Cs4PbO3 (P21): theory against experiment

Volume. Calculations give 28.51 Å³/atom with r²SCAN+rVV10. In the lab it is 29.84 Å³/atom (diffraction).